Formula & Space group & System & experiment & Functional & Remark & Result \\
\hline
trigonal ordered In0.75Ga0.25N & P3m1 & +1.6% axial strain along [0001] at fixed cross-section & - & GGA-PBE & - & mean nearest-neighbour distance 2.109 angstrom; minimum first-shell distance around N 1.967 angstrom; maximum first-shell N–neighbour separation r_max 2.224 angstrom \\
Ni3O4 & Fd-3m & - & - & PBE+U & - & volume per atom 9.1 Å³ per atom \\
CaMnBi2 & P4/nmm & -1% biaxial strain in the (110) plane & - & GGA-PBE & - & net magnetization 0.00 μ_B/atom \\
perovskite KMgF3 & - & under biaxial strain of +3% in the (001) plane & unstrained KMgF3 (Pm-3m): refractive index = 1.404 (powder, at 589 nm, grain immersion); unstrained KMgF3 (cubic perovskite, Pm-3m): electronic permittivity = 2.04 & GGA-PBEsol & - & minimum optical phonon frequency ω_min at the Γ point (imaginary modes negative) 122.8 cm^-1; average electronic part of the relative permittivity 2.095; orientationally averaged refractive index in the long-wavelength limit 1.447; double refraction (n_e − n_o) -0.005 \\
breithauptite (NiSb) & P6_3/mmc & -1% uniaxial strain parallel to [0001] & - & r²SCAN & without LO-TO splitting & highest-frequency Γ mode without LO–TO splitting 269 cm^-1 \\
wurtzite GaN & P63mc & +3% biaxial strain in the (11-20) plane & unstrained GaN (hexagonal, P63mc): band gap = 3.4 eV & GW (G₀W₀@PBE) & - & calculated direct gap E_g,dir 2.079 eV \\
trigonal MgSiN2 & P3m1 & under biaxial strain of +1% in the (0001) plane & unstrained MgSiN2 (Pna21): band gap = 5.6 eV (X-ray emission and absorption) & GW (G₀W₀@PBE) & - & calculated band-gap energy 2.64 eV \\
trigonal ordered Sc0.5Al0.5N & P3m1 & at 5 gigapascals & - & r²SCAN & - & minimum optical phonon frequency ω_min at the Γ point (imaginary modes negative) 215.7 cm^-1; average electronic part of the relative permittivity 5.384; orientationally averaged refractive index in the long-wavelength limit 2.320; double refraction (n_e − n_o) -0.015 \\
trigonal Ti2Te3 & P-31c & -1.6% uniaxial strain parallel to [0001] & - & GGA-PBEsol & - & mean density of states in a window of roughly ±0.4 eV centred on E_F 0.689 states/eV per atom; strain energy per atom 1.678 meV/atom; uniaxial normal stress (compression negative) -1.239 GPa \\
orthorhombic InAlPSb & Pmm2 & at 2 gigapascals & - & WC & - & mean density of states in a window of roughly ±0.2 eV centred on E_F 0.361 states/eV per atom \\
orthorhombic Pb3HfTi2O9 & Cmmm & at 3 gigapascals & - & r²SCAN & - & volume per atom 12.7 Å³ per atom \\
hexagonal Na2Nb3S6Te & P-62m & - & - & GGA-PBEsol & - & mean density of states in a window of roughly ±0.4 eV centred on E_F 0.340 states/eV per atom \\
trigonal Nb2Mo2S3Se5 & P3m1 & - & - & DFT-LDA & - & calculated band-gap energy 0.00 eV \\
tetragonal Pt3Ni3Pb2 & P-4m2 & - & - & DFT-LDA & - & calculated band-gap energy 0.00 eV \\
monoclinic SrC2 & C2/c & lattice parameters set to CaC2 values & - & GGA-PBEsol & - & mean nearest-neighbour distance 1.699 angstrom; average distance from the Sr site to its 10 nearest neighbors 2.748 angstrom \\
trigonal In2GaAl3P6 & P3m1 & - & - & PET-OMat-S (machine-learned potential) & - & E_f -0.43 eV per atom \\